First-principles data

Ti₃GeC₂ MAX phase was studied in DFT (PBEsol), where its isotropic shear modulus equals 139 GPa, its isotropic Young's modulus equals 336 GPa, its isotropic Poisson's ratio equals 0.206, its elastic constant C11 equals 379 GPa, its elastic constant C12 equals 99.2 GPa and its elastic constant C13 equals 102 GPa. As measured, it has a shear modulus of 142 GPa, a Young's modulus of 340 GPa and a Poisson's ratio of 0.196 (300 K, resonant ultrasound spectroscopy).
yttrium hexaboride (YB₆) in Pm3̄m was studied in r²SCAN+D3, where its isotropic shear modulus equals 88.0 GPa, its isotropic Young's modulus equals 228 GPa, its isotropic Poisson's ratio equals 0.292, its elastic constant C11 equals 492 GPa, its elastic constant C12 equals 28.2 GPa and its elastic constant C13 equals 28.2 GPa. As measured, YB6 (Pm-3m) has a Young's modulus of 383 GPa.